Calculated properties

Crystal; Symmetry; System; Functional; Remark; Result; measured
chromium monoselenide; P63/mmc, hexagonal; -; PET-OMat-S (machine-learned potential); not the ground state; volume 19.6 Å³/atom; volume 17.69 Å³/atom (diffraction)
SnPbGeSi3N8; Pm, monoclinic; -; PBE; -; mean electron mass 0.35 m_e; -
bcc indium metal; -; (001) face, 5.6-Å-thick slab; PET-MAD-S 1.6 (machine-learned potential); -; surface energy 0.47 J/m2; In (phase not stated): mean surface energy 0.674 J/m² (high temperature, printed temperature unit doubtful)
ordered Ga0.5Al0.5N; Cm, monoclinic; neutral gallium-site vacancy (site 1 of 3), vs. pure elements, 36 atoms/cell; PBE; doubtful: it includes the strain energy of another functional's geometry; defect formation energy 7.24 eV; -
Au3In2Ga4; P-3m1, trigonal; (10-10) face, 7.7-Å-thick slab; PBEsol; -; surface energy 0.91 J/m2; -
cubic diamond (carbon); -; (110) face, slab thickness 8.8 Å, H-passivated; HSE06@PBE; -; electron affinity 0.82 eV; -
ordered Hf0.4Ti0.6N; I4/mmm, tetragonal; -; r2SCAN; -; density of states within about 0.4 eV of the Fermi level 0.384 states/eV per atom; -
ordered Ge1.5Si1.5N4; Pm, monoclinic; -; HSE06; -; "computed widest gap near the Fermi level 4.694 eV; computed gap between filled and empty levels 4.694 eV"; -